Computed values

PBE+D3(BJ) run on vanadium diselenide (VSe₂) in P3̄m1, trigonal, freestanding sheet, layer count 1 (remark: not the ground state) finished: electron work function = 4.96 eV; vs lab value: VSe2 (P-3m1): work function 5 eV (film, 1 layer, 300 K, synchrotron photoemission)
PW91 run on Ta₃Cu in Pm3̄m, cubic, (111) slab, slab thickness = 4.6 Å finished: electron work function = 4.29 eV